Measurements on Li2ZrO3 (C2/c) find a smallest direct gap of 5.5 eV (powder, UV-vis diffuse reflectance). We ran DFT-HSE06 on lithium metazirconate (Li2ZrO3) (C2/m, no. 12) and found that its calculated band gap is 5.78 eV. When B13C4N13 (Cc, no. 9) is calculated with DFT-HSE06, the calculated band gap is 1.82 eV. When AgMgBeAlTe4 (I-4) is calculated with DFT-HSE06, the calculated band gap is 2.82 eV. We ran DFT-HSE06 on BiMgTaO6 (P42nm) and found that its calculated band gap is 2.69 eV. We ran r2SCAN+U on Mg8Mo16O31N (P1, no. 1) and found that its calculated band gap is 1.26 eV. We ran DFT-HSE06 on potassium selenide (K2Se) (Pnma, no. 62) and found that its calculated band gap is 2.86 eV. We ran DFT-HSE06 on RbDyO2 (P63/mmc) (remark: 4f levels left out) and found that its calculated band gap is 5.28 eV. We ran r2SCAN+rVV10 on PbP3 (R-3m, no. 166) and found that its calculated band gap is 0.00 eV. When Y2Sc2O4(OH)2Se (Cmmm, no. 65) is calculated with G0W0 with spin-orbit coupling, the calculated band gap is 3.20 eV. We ran DFT-HSE06 on Ag3Mg2AsO6 (C2/m) and found that its calculated band gap is 2.17 eV. When Zn2ZrTiN4 (Pc, no. 7) is calculated with DFT-HSE06, the calculated band gap is 2.73 eV. We ran DFT-HSE06 on WCoP (Pnma, no. 62) and found that its calculated band gap is 0.00 eV.